compound & symmetry & system & method & remark & result & experimental value \\
\hline
rhombohedral BaSrLaRuO6 & R3, rhombohedral & -3% biaxial strain parallel to (0001) & GGA-PBE & - & net moment 0.30 μB/atom & - \\
delafossite copper indium oxide & R-3m, rhombohedral & - & DFT-LDA & without LO-TO splitting & top optical phonon 684 cm-1 & highest zone-centre phonon = 678 cm⁻¹ (3-layer polytype, powder, Raman) \\
cubic PtFe & Pm-3m, cubic & at the lattice parameters of CoFe & EAM (force field) & - & bulk modulus 385 GPa & PtFe (L1_0 tetragonal, P4/mmm): bulk modulus = 231 GPa (300 K, high-pressure synchrotron powder XRD) \\
TiP2S6 & Fdd2 & - & revPBE & - & volume 27.5 Å³/atom & volume = 24.13 Å³/atom (diffraction) \\
α-quartz GeO2 & P3221 & - & DFT-LDA & - & energy relative to the rutile structure 186.0 meV/atom & - \\
V6OsGe & Pm-3 & +3% uniaxial strain along [110] & GGA-PBE & - & density 8.576 g/cm³; mean distance to the nearest neighbour 2.435 Å; shortest distance from Ge to its first shell of neighbours 2.663 Å; longest distance from Ge to its first shell of neighbours 2.735 Å; mean transverse strain -0.896 % & - \\
monoclinic Zn2Ge2AsP3 & C2, monoclinic & at a pressure of 3 GPa & SCAN & - & hole mass (harmonic mean over directions) 0.212 m_e & - \\
tetragonal Ti2HfCN2 & I4mm, tetragonal & under biaxial strain of +2.4% in the (001) plane, other dimensions fixed & GGA-PBEsol & - & computed band gap 0.00 eV & - \\
calcite-type manganese carbonate & - & +1% uniaxial deformation along [11-20], cell otherwise fixed & GGA-PBEsol & - & computed smallest direct gap 2.186 eV & - \\
W2HfS6 & P3m1 & - & DFT-LDA & - & density of states within about 0.2 eV of the Fermi level 0.120 states/eV per atom & - \\
Mn2AlNbS6 & R3 & on the lattice of Cd2AlNbS6 & GGA-PBE & - & mean distance to the nearest neighbour 2.433 Å; mean distance from the Mn site to its first shell of neighbours 2.628 Å & - \\
rhombohedral V3GaO6 & R3, rhombohedral & - & PW91 & - & volume 20.5 Å³/atom & - \\
trigonal Mo3ReS4Se4 & P3m1, trigonal & at a pressure of 2 GPa & PBE+D3(BJ) & - & density of states within about 0.4 eV of the Fermi level 0.247 states/eV per atom; largest spin moment on one atom 0.000 μB & - \\
cubic rubidium germanium iodide & - & - & r²SCAN+D3(BJ) & - & energy of formation -1.07 eV/atom & - \\
monoclinic La4Y2O9 & C2/m, monoclinic & -0.75% biaxial strain parallel to (100) & RPBE & - & hole mass (harmonic mean over directions) 1.803 m_e & - \\
tetragonal Al3SbAs2 & I-4m2, tetragonal & - & PET-OMat-S (machine-learned potential) & - & elastic constant C44 43.77 GPa; Poisson's ratio (Hill average) 0.260; Vickers hardness (empirical estimate) 5.177 GPa; longitudinal speed of sound in a polycrystal 5.273 km/s; transverse speed of sound in a polycrystal 3.003 km/s; elastic Debye temperature 336.9 K & - \\
hexagonal CuHg4As3 & P-6m2, hexagonal & - & AM05 & - & density of states within about 0.2 eV of the Fermi level 0.350 states/eV per atom & - \\
orthorhombic ZrSSe & I2_12_12_1, orthorhombic & - & GGA-PBE & - & computed smallest direct gap 1.948 eV & - \\
trigonal VSiC2 & P3m1, trigonal & -0.8% biaxial strain parallel to (0001) & PET-OMAD-S (machine-learned potential) & - & energy relative to the unstrained cell 1.737 meV/atom; mean in-plane stress, positive in tension -3.224 GPa & - \\
tetragonal Pt2GeSi & P4/mmm, tetragonal & - & DFT-LDA & - & energy of formation -0.26 eV/atom & - \\
AlAsO4 & I-4 & -2% uniaxial strain along [001] & GGA-PBEsol & - & energy relative to the unstrained cell 0.765 meV/atom; uniaxial stress, positive in tension -0.631 GPa & - \\
paraelectric lithium niobate & R-3c, rhombohedral & - & SevenNet-l3i5 (machine-learned potential) & - & energy relative to the R3c structure 30.11 meV/atom & - \\
orthorhombic CaMgHfGe2 & Cmmm, orthorhombic & -1% biaxial strain parallel to (001) & MACE-MPA-0 (machine-learned potential) & - & energy relative to the unstrained cell 1.623 meV/atom; mean in-plane stress, positive in tension -1.262 GPa & - \\
MgCdTe2 & P3m1 & +0.75% biaxial strain in the (0001) plane & GGA-PBEsol & - & lattice constant a 4.610 Å; lattice constant c 7.416 Å; density 4.769 g/cm³; mean distance to the nearest neighbour 2.803 Å; shortest distance from Mg to its first shell of neighbours 2.796 Å; longest distance from Mg to its first shell of neighbours 2.800 Å & - \\
EuAu2Sn & Fm-3m & +2.4% biaxial strain in the (110) plane, other dimensions held & MACE-MPA-0 (machine-learned potential) & - & energy relative to the unstrained cell 9.842 meV/atom; mean in-plane stress, positive in tension 2.620 GPa & - \\
AlGa3O6 & R3 & +1% biaxial strain in the (0001) plane & PET-OMAD-S (machine-learned potential) & - & energy relative to the unstrained cell 2.720 meV/atom; mean in-plane stress, positive in tension 4.469 GPa & - \\
hexagonal AgPt & P-6m2, hexagonal & - & GGA-PBEsol & - & resistivity times mean free path, ρλ (in the basal plane) 7.244 10⁻¹⁶ Ω m²; resistivity times mean free path, ρλ (along c) 12.85 10⁻¹⁶ Ω m² & - \\
tetragonal K4CuNiF8 & P4/mmm, tetragonal & - & r2SCAN meta-GGA & - & computed gap between filled and empty bands at the mesh's k-points, which can be wider than the band gap (0 if under 0.1 eV) 0.22 eV & - \\
trigonal Zr10AlGaPb6 & P-31m, trigonal & - & PET-MAD-S 1.6 (machine-learned potential) & - & bulk modulus 91 GPa & - \\
hexagonal cesium telluride (Cs2Te) & P6_3/mmc, hexagonal & - & DFT-LDA & - & volume 42.9 Å³/atom & - \\
w-BN & P63mc & +1.2% uniaxial strain along [1-100] & GW (G0W0@PBEsol) & - & computed smallest direct gap 10.05 eV & BN (hexagonal (h-BN), P63/mmc): smallest direct gap = 6.4 eV (film, 300 K, photocurrent spectroscopy) \\
tetragonal SrCaPb2O6 & I-42m, tetragonal & - & mBJ & - & hole mass (harmonic mean over directions) 0.728 m_e & - \\